{"formula": "Al2PN", "case": "nanosheet", "xc": "HSE06", "calculated electronic band gap [eV]": 1.84}
{"formula": "rhodium germanide (RhGe)", "case": "film, in (001) orientation,, t ≈ 10 Å, outermost Ge atoms replaced with Sb", "xc": "rSCAN", "electron work function [eV]": 4.81}
{"formula": "(11-20)-oriented rhombohedral Pb2SSe surface", "sg": "R-3m", "case": "6.4-Å-thick slab", "xc": "HSE06", "remark": "doubtful: the step to a band edge, which was taken from another method's bands, may not hold here", "calculated electronic band gap [eV]": 0.00, "expt.": "bulk PbS0.5Se0.5 (alloy, Fm-3m): band gap = 0.33 eV (300 K)"}
{"formula": "(11-20)-oriented hexagonal lithium phosphide surface", "case": "10.6-Å-thick slab", "xc": "PBE+D3", "valence band maximum below the vacuum level [eV]": 4.29}
{"formula": "NiAs-type manganese arsenide", "xc": "PW91", "total magnetic moment per atom [Bohr magnetons per atom]": 1.39, "expt.": "saturation moment per atom = 1.7 μB (NiAs type, 0 K)"}
{"formula": "(10-10)-oriented trigonal CV2 surface", "sg": "P-3m1", "case": "9.9-Å-thick slab", "xc": "PET-OMat-S (machine-learned potential)", "γ_surf [J m⁻²]": 3.16}
{"formula": "monoclinic Bi3SbTe6", "sg": "Cm", "case": "nanosheet, layer count 2", "xc": "PBE+D3(BJ)", "⟨dNN⟩ [Å]": 3.061, "vertical height h between the lowest and highest atoms [Å]": 17.68, "average interlayer spacing [Å]": 10.15}
{"formula": "Al2SeS", "case": "nanosheet", "xc": "PBE+D3", "remark": "doubtful", "EA [eV]": 3.92}